compound & symmetry & functional & result & lab value \\
\hline
rock-salt LiI & - & HSE06 & calculated minimum direct energy gap 5.30 eV & band gap 6.1 eV (NaCl structure) \\
K$_{2}$Te & Fm$\bar{3}$m & revPBE+D3 & a 8.100 Å & a = 8.152 Å (diffraction) \\
InPS$_{4}$ & I$\bar{4}$ & SCAN & calculated minimum direct energy gap 2.91 eV & band gap 3.44 eV \\
BaSO$_{4}$ & Pnma & PBEsol, at 300 K with vibrations, on the crystal relaxed again in that & cell volume per atom 14.6 Å³ per atom & volume 14.46 Å³/atom (diffraction) \\
rutile GeO$_{2}$ & P4$_{2}$/mnm & BLYP & cell volume per atom 10.0 Å³ per atom & volume 9.26 Å³/atom (diffraction) \\
LiSrAl$_{3}$N$_{4}$ & P$\bar{1}$ & revPBE & calculated minimum direct energy gap 3.20 eV & - \\
zinc-blende ZnTe & - & r²SCAN+D4 & zone-center TO phonon frequency 180 cm-1 & zone-centre TO phonon 177 cm⁻¹ (zincblende, bulk sample) \\
Heusler Co$_{2}$TiAl & - & r²SCAN0 & spin magnetic moment μ$_{S}$ on the cobalt atom 1.71 μB & ordered moment 0.35 μB (for Co) \\
Si$_{2}$ON$_{2}$ & Cmc2$_{1}$ & r²SCAN & cohesive energy 6.18 eV/atom & - \\
alpha-Na$_{2}$B$_{4}$O$_{7}$ & - & optB88-vdW & cell volume per atom 11.2 Å³ per atom & volume 11.34 Å³/atom (298 K, diffraction) \\
SrHfO$_{3}$ & Pnma & revTPSS & calculated bandgap energy 4.29 eV & SrHfO3 (Pnma): band gap 6.1 eV (film, spectroscopic ellipsometry) \\
BaB$_{6}$ & Pm$\bar{3}$m & HSEsol & aggregate shear modulus 143 GPa; E$_{iso}$ 328 GPa; Poisson's ratio of a randomly oriented polycrystal 0.150; C11 416 GPa; C12 26.0 GPa; C13 26.0 GPa & Young's modulus 385 GPa (298 K) \\
RbCu2VS4 & Ama2 & vdW-DF-cx & calculated minimum direct energy gap 1.23 eV & band gap 1.45 eV (optical measurement) \\
L21-Ni$_{2}$TiAl & - & HSE06 & a 5.845 Å & a = 5.85 Å (L2_1 (Heusler)) \\
C15 RbBi$_{2}$ & - & optB88-vdW & cell volume per atom 37.1 Å³ per atom & - \\
tetragonal U$_{3}$Si & - & AM05 & cell volume per atom 18.2 Å³ per atom & volume 19.77 Å³/atom (diffraction) \\